Calculated properties

At the SevenNet-0+D3(BJ) (machine-learned potential) level, cubic CsCdCl3 (space group Pm-3m) (+3% biaxial strain in the (001) plane) (remark: without LO-TO splitting) shows a highest Γ-point phonon frequency of 233 cm⁻¹.

At the r²SCAN level, HfLa$_{2}$SrO$_{6}$ (space group R3, no. 146) (remark: without LO-TO splitting) shows a highest Γ-point phonon frequency of 637 cm⁻¹.

At the r²SCAN level, In$_{3}$AsSb$_{2}$ (space group Pmm2, no. 25) (remark: without LO-TO splitting) shows a highest Γ-point phonon frequency of 208 cm⁻¹.

According to optB88-vdW, B2 AlNi (ε_[110] = -2%, uniaxial) (remark: without LO-TO splitting) has a highest Γ-point phonon frequency of 296 cm⁻¹.

According to r²SCAN, In$_{5}$NAs$_{4}$ (space group R3m, no. 160) (remark: without LO-TO splitting) has a highest Γ-point phonon frequency of 496 cm⁻¹.

According to GGA-PBEsol, Cu$_{5}$Pd$_{3}$ (space group Cmmm, no. 65) ([001] axis strained by +2.4%, remaining dimensions unchanged) (remark: without LO-TO splitting) has a highest Γ-point phonon frequency of 239 cm⁻¹.

At the r²SCAN level, delafossite AlAgO$_{2}$ (space group R$\bar{3}$m, no. 166) (pressure: 12 GPa) (remark: without LO-TO splitting) shows a highest Γ-point phonon frequency of 766 cm⁻¹. In experiments on AlAgO2 (3-layer polytype, R-3m) at ambient pressure, the highest zone-centre phonon is 711 cm⁻¹ (powder, Raman).

At the GGA-PBEsol level, HgGa4P4Se (space group R3m) (-0.75% biaxial strain in the (0001) plane) (remark: without LO-TO splitting) shows a highest Γ-point phonon frequency of 372 cm⁻¹.

At the r²SCAN level, ordered Cd$_{0.2}$Zn$_{0.8}$Se$_{0.8}$Te$_{0.2}$ (space group Imm2, no. 44) (pressure: 0.5 GPa) (remark: without LO-TO splitting) shows a highest Γ-point phonon frequency of 230 cm⁻¹.

At the CHGNet 0.3.0 (machine-learned potential) level, Co2HfSi2 (space group I4/mmm) (+1.5% biaxial strain in the (100) plane) (remark: without LO-TO splitting) shows a highest Γ-point phonon frequency of 369 cm⁻¹.

At the PET-OMat-S (machine-learned potential) level, ordered Sn$_{0.375}$Ge$_{0.25}$Si$_{0.375}$ (space group P3m1, no. 156) (pressure: 0.5 GPa) (remark: without LO-TO splitting) shows a highest Γ-point phonon frequency of 358 cm⁻¹.

According to SevenNet-0 (machine-learned potential), Pb3SnS4 (space group R-3m) (+2.4% biaxial strain in the (0001) plane, other dimensions held) (remark: without LO-TO splitting) has a highest Γ-point phonon frequency of 218 cm⁻¹.

At the GGA-PBEsol level, Ti$_{3}$Zr$_{3}$Ge$_{2}$As (space group P$\bar{6}$2m, no. 189) (-1% biaxial strain parallel to (0001)) (remark: without LO-TO splitting) shows a highest Γ-point phonon frequency of 321 cm⁻¹.

According to rVV10, ordered Ge$_{0.4}$Sn$_{0.6}$S$_{1.4}$Se$_{0.6}$ (space group P3m1, no. 156) (remark: without LO-TO splitting) has a highest Γ-point phonon frequency of 335 cm⁻¹.

According to r²SCAN, RhAgCs$_{2}$Cl$_{6}$ (space group P$\bar{3}$m1, no. 164) (-2% biaxial strain parallel to (10$\bar{1}$0)) (remark: without LO-TO splitting) has a highest Γ-point phonon frequency of 299 cm⁻¹.

According to optB88-vdW, MoPt (space group P4/mmm) (remark: without LO-TO splitting) has a highest Γ-point phonon frequency of 181 cm⁻¹.

According to MACE-MPA-0 (machine-learned potential), Ir4GeSi (space group P4/mmm) (on the lattice of Ni4GeSi) (remark: doubtful: it relaxed to a cell whose proportions differ from the given one's by over 8%; without LO-TO splitting) has a highest Γ-point phonon frequency of 489 cm⁻¹.

At the rev-vdW-DF2 level, ordered In$_{0.25}$Al$_{0.75}$As (space group P3m1, no. 156) (remark: without LO-TO splitting) shows a highest Γ-point phonon frequency of 365 cm⁻¹.

According to r²SCAN, ordered Cd$_{0.25}$Zn$_{0.25}$Hg$_{0.5}$S$_{0.25}$Te$_{0.75}$ (space group Amm2, no. 38) (-1.6% biaxial strain parallel to (001)) (remark: without LO-TO splitting) has a highest Γ-point phonon frequency of 233 cm⁻¹.

According to GGA-PBEsol, Ru5Ga (space group Cmmm) (on the lattice of Fe5Ga) (remark: without LO-TO splitting) has a highest Γ-point phonon frequency of 409 cm⁻¹.

According to SevenNet-0 (machine-learned potential), MoHfGe (space group Pnma, no. 62) ((010) biaxial strain, ε$_{∥}$ = +1%, ε$_{⊥}$ = 0) (remark: without LO-TO splitting) has a highest Γ-point phonon frequency of 228 cm⁻¹.

At the DFT-LDA level, Al (space group P6/mmm, no. 191) (remark: without LO-TO splitting) shows a highest Γ-point phonon frequency of 322 cm⁻¹.

At the HSE12s level, CaNiN (space group P42/mmc) (remark: without LO-TO splitting) shows a highest Γ-point phonon frequency of 859 cm⁻¹.

According to r2SCAN+D3(BJ), wurtzite AlN (space group P6$_{3}$mc, no. 186) (under +3.38% shear between [0001] and [11$\bar{2}$0]) (remark: without LO-TO splitting) has a highest Γ-point phonon frequency of 748 cm⁻¹. When AlN (F-43m) is measured, the highest zone-centre phonon is 646 cm⁻¹ (film, infrared spectroscopic ellipsometry).

At the HSE level, CaIr2SiSn (space group I4mm) (remark: without LO-TO splitting) shows a highest Γ-point phonon frequency of 388 cm⁻¹.

According to GGA-PBEsol, Ag$_{5}$Pt$_{3}$ (space group R$\bar{3}$m, no. 166) (remark: without LO-TO splitting) has a highest Γ-point phonon frequency of 207 cm⁻¹.

At the PET-OMat-S (machine-learned potential) level, ZnSnSbBi (space group R3m) (remark: without LO-TO splitting) shows a highest Γ-point phonon frequency of 172 cm⁻¹.

According to HSE, CuPdLa$_{2}$Ge$_{2}$ (space group P$\bar{6}$m2, no. 187) (ε_[1$\bar{1}$00] = +2.4%, uniaxial) (remark: without LO-TO splitting) has a highest Γ-point phonon frequency of 213 cm⁻¹.

According to MACE-MPA-0 (machine-learned potential), AlScPAs (space group P3m1, no. 156) (remark: without LO-TO splitting) has a highest Γ-point phonon frequency of 375 cm⁻¹.

According to r²SCAN, ZnAgIn$_{2}$Ba (space group I4mm, no. 107) (constrained to the BaMg$_{2}$AgZn lattice) (remark: without LO-TO splitting) has a highest Γ-point phonon frequency of 133 cm⁻¹.

At the r²SCAN level, TiZn$_{6}$O$_{8}$ (space group Fm$\bar{3}$m, no. 225) (ε_[111] = +0.75%, uniaxial) (remark: without LO-TO splitting) shows a highest Γ-point phonon frequency of 630 cm⁻¹.

At the r²SCAN level, NiPdO$_{2}$ (space group R$\bar{3}$m, no. 166) (+1% biaxial strain parallel to (0001)) (remark: without LO-TO splitting) shows a highest Γ-point phonon frequency of 628 cm⁻¹.